When the (101) face of orthorhombic GaIn$_{2}$Na [Pnma] is calculated with r2SCAN+rVV10, the γ$_{surf}$ is 0.62 J/m².
When tetragonal As$_{4}$BeMgSn$_{2}$ [I$\bar{4}$] is calculated with r2SCAN+rVV10, the computed Kane energy E$_{P}$ of the lowest direct interband transition is 6.03 eV.
When monoclinic Bi$_{2}$CdMnO$_{6}$ [C2/c] is calculated with Boltzmann equation in r2SCAN+U (remark: without scattering by spins), the κ$_{L}$,max/κ$_{L}$,min at 300 K from the r²SCAN+U phonon BTE is 1.32, the lowest directional κ$_{L}$ at 300 K (r2SCAN+U, phonon BTE) is 2.04 W m⁻¹ K⁻¹ and the average κ$_{lat}$ (r2SCAN+U, 300 K) is 2.29 W m⁻¹ K⁻¹.
We ran DFT-r2SCAN on the (411) face of cubic Ba$_{3}$O$_{12}$Ta$_{4}$ [Im$\bar{3}$m] and found that its γ$_{surf}$ is 1.23 J/m².
When orthorhombic Li$_{3}$S$_{4}$Sb [Pmn2$_{1}$] is calculated with DFT-r2SCAN, the electronic part of the relative permittivity at the r²SCAN level is 4.12.
When m-Nb$_{12}$O$_{29}$ is calculated with DFT-HSE06, the average volume per atom is 13.9 Å3/atom. Experimentally, it has a volume of 13.96 Å³/atom (diffraction).
We ran DFT-r2SCAN on rhombohedral CuIr [R$\bar{3}$m] and found that its shear modulus is 107 GPa and its elastic modulus (E) is 281 GPa.
When YSb3S6 [P21/m] is calculated with r2SCAN, on the structure from r2SCAN+rVV10, of the electrons alone, at long wavelengths, the refractive index from the r2SCAN meta-GGA is 3.377 and the r2SCAN birefringence is 0.579.